[AM05+SOC] TiNb3 in P4/mmm: density of states within about 0.2 eV of the Fermi level = 1.702 states/eV per atom
[HSE06] Ti3Fe3Ir3In2Ga in Imm2: energy of mixing from TiFeIrGa and TiFeIrIn in the F-43m structure = 8.456 meV/atom
[PBEsol] In3GaN2As2 in P3m1: formation energy = 0.04 eV per atom
[r2SCAN] In3GaSe6 in R3, on the lattice of In3GaS6 (remark: without LO-TO splitting): highest zone-center phonon frequency = 283 cm⁻¹
[LAK] W2TaMo3 in P2/m: density of states within about 0.2 eV of the Fermi level = 0.361 states/eV per atom
[LDA] AuAsO2 in P21/m: volume = 13.7 Å³ per atom
[LDA] SrAg2PbCl6 in R-3 (remark: doubtful): hole mass (harmonic mean over directions) = 2.458 m_e
[PET-OMat-S (machine-learned potential)] Cu2HgGeS2Te2 in Fmm2, (010) biaxial strain, ε = +1.6% (remark: without LO-TO splitting): highest zone-center phonon frequency = 281 cm⁻¹
[PBEsol] Ba2CdB2O6 in C2/m, +2% uniaxial strain parallel to [010]: energy relative to the unstrained cell = 2.600 meV/atom, uniaxial stress, positive in tension = 3.098 GPa
[r2SCAN] Rb2PdF3Cl in Amm2: formation energy = -2.20 eV per atom
[GAM] Sr2LaNbO6 in C2/m: mean electronic relative permittivity = 4.620, long-wavelength refractive index (mean over directions) = 2.149
[RPA@PBEsol] ZrPtAg in I4mm (remark: doubtful: it includes the strain energy of another functional's geometry): formation energy = -0.68 eV per atom
[r2SCAN] spinel ZnGa2O4 in Fd-3m, at 3 GPa: lattice constant a = 8.307 Å, density = 6.229 g/cm³, mean distance to the nearest neighbour = 1.969 Å, shortest distance from Ga to its first shell of neighbours = 1.987 Å, longest distance from Ga to its first shell of neighbours = 1.987 Å, change in volume = -1.464 % [observed: ZnGa2O4 (Fd-3m) at ambient pressure: density = 6.1544 g/cm³; ZnGa2O4 (cubic normal spinel, Fd-3m) at ambient pressure: a = 8.334 Å]
[r2SCAN] In2TaNbO8 in P2, (010) biaxial strain, ε = -0.75%: lowest optical phonon at the zone centre (negative if imaginary) = 115.5 cm⁻¹, mean electronic relative permittivity = 4.649, long-wavelength refractive index (mean over directions) = 2.156
[r2SCAN] MgInGa4Se8 in F-43m: density of states within about 0.4 eV of the Fermi level = 0.194 states/eV per atom
[PBEsol+D3] hexagonal InN, +3% [1-100] uniaxial strain, lateral dimensions fixed: calculated band gap = 0.00 eV [observed: unstrained InN (P63mc): band gap = 0.7 eV (300 K, direct)]
[PBEsol] LuAuO2 in R-3m: formation energy = -2.25 eV per atom
[PBEsol] Y2ScInN4 in P4mm: elastic constant C13 = 115.0 GPa, elastic constant C33 = 296.7 GPa, elastic constant C44 = 99.88 GPa, Poisson's ratio (Hill average) = 0.247, longitudinal speed of sound in a polycrystal = 7.161 km/s, transverse speed of sound in a polycrystal = 4.150 km/s
[MACE-MPA-0 (machine-learned potential)] dreyerite (BiVO4), +1.6% uniaxial strain parallel to [100]: volume = 15.0 Å³ per atom [observed: unstrained BiVO4 (I41/amd): volume = 14.63 Å³/atom (diffraction)]
[PBEsol] In2TeS in Pmn21, -1% uniaxial strain parallel to [001] (remark: doubtful: it relaxed to a cell whose proportions differ from the given one's by over 8%): lowest optical phonon at the zone centre (negative if imaginary) = 31.70 cm⁻¹, mean electronic relative permittivity = 14.43, long-wavelength refractive index (mean over directions) = 3.799
[HSE06] full-Heusler TiFe2Si (remark: without LO-TO splitting): highest zone-center phonon frequency = 352 cm⁻¹
[r2SCAN] Li2O in Fm-3m, +4.5% uniaxial strain along [001], other dimensions held: lowest optical phonon at the zone centre (negative if imaginary) = 420.8 cm⁻¹, mean electronic relative permittivity = 2.747, long-wavelength refractive index (mean over directions) = 1.657, birefringence (extraordinary less ordinary index) = -0.002 [observed: unstrained Li2O (Fm-3m): electronic permittivity = 2.68 (infrared reflectivity), refractive index = 1.644 (at 589 nm, handbook value)]
[PET-OMat-S (machine-learned potential)] AlBNP in Pmc21, +2% biaxial strain in the (001) plane: volume = 12.0 Å³ per atom
[MACE-MPA-0 (machine-learned potential)] Hf2S in P63/mmc, -0.75% biaxial strain in the (0001) plane (remark: without LO-TO splitting): highest zone-center phonon frequency = 277 cm⁻¹
[HSE06] La3AlO in Pm-3m (remark: doubtful: it includes the strain energy of another functional's geometry): formation energy = -1.41 eV per atom
[HSE06] Nb3Ru6Mn2Fe in Immm: spin polarisation near the Fermi level = 47.96 %, largest spin moment on one atom = 4.224 μB, energy of mixing from NbRu2Fe and NbRu2Mn in the Fm-3m structure = -9.462 meV/atom
[LDA] RhCu2Al in I4/mmm: density of states within about 0.2 eV of the Fermi level = 0.468 states/eV per atom, mean Fermi velocity = 5.845 10⁵ m/s
[PBEsol] PbSi4O9 in C2: static dielectric constant = 12.9
[BLYP] CaLa2InN in P4/mmm: density of states within about 0.2 eV of the Fermi level = 0.491 states/eV per atom
[GFN1-xTB (tight binding)] zinc-blende BeSe, (111) biaxial strain, ε = -1.2% (remark: without LO-TO splitting): highest zone-center phonon frequency = 573 cm⁻¹ [observed: BeSe (F-43m): highest zone-centre phonon = 501 cm⁻¹ (film, Raman scattering)]
[WC] CdHg3Se3Te in R3m: formation energy = -0.27 eV per atom
[r2SCAN] MgGaAlSeS2Te in P1, (001) biaxial strain, ε = -0.8%: energy relative to the unstrained cell = 0.481 meV/atom, mean in-plane stress, positive in tension = -0.387 GPa